Sc₂TiBiO₆ (R3), ε_biax = +2.4% in the (112̄0) plane; GGA-PBEsol; volume 12.6 Å³/atom
SnTi₃CGe₃ (Cm); r²SCAN; energy of formation -0.10 eV/atom
CrRuPt₂Cd₂ (R3m); r²SCAN; net moment 1.00 μB/atom
K2Na2OI2 (I4/mmm); GGA-PBEsol; volume 30.1 Å³/atom
FePtNi₆ (Pmm2); GGA-PBE (remark: doubtful: it includes the strain energy of another functional's geometry); energy of formation -0.04 eV/atom
Mg₅ZnO₆ (Cmmm), ε_biax = +1% in the (001) plane; DFT-LDA; energy relative to the unstrained cell 1.872 meV/atom; mean in-plane stress, positive in tension 3.153 GPa
ordered PbTe₀.₅S₀.₅ (P4/mmm); GGA-PBE; volume 31.4 Å³/atom
L12 TiPt₃ (Pm3̄m); GGA-PBE; volume 15.4 Å³/atom; vs experiment: volume = 14.80 Å³/atom (diffraction)
zinc-blende GaAs (F-43m); GW (G0W0@PBE); computed band gap 1.35 eV; vs experiment: band gap = 1.43 eV (bulk)
Li₃Co₃RuO₈ (R3̄m); PBE+U; largest spin moment on one atom 1.440 μB
WSeTe (P3m1); rev-vdW-DF2; computed smallest direct gap 0.301 eV
Li₄AsH (I4₁/a); AM05; hole mass (harmonic mean over directions) 0.999 m_e
Sc₂SeTe₂ (Cm); DFT-LDA (remark: doubtful: it includes the strain energy of another functional's geometry); energy of formation -1.28 eV/atom
Y₂Pd₂SiTe (R3m); DFT-LDA (remark: doubtful: the gap is so narrow that the bands may be inverted); hole mass (harmonic mean over directions) 0.245 m_e
CuZn2ScS4 (I-42m); GGA-PBEsol; volume 19.8 Å³/atom
CdPbO₂, nanosheet, both in-plane lattice constants changed by +2%; MS2; hole mass (harmonic mean over directions) 0.529 m_e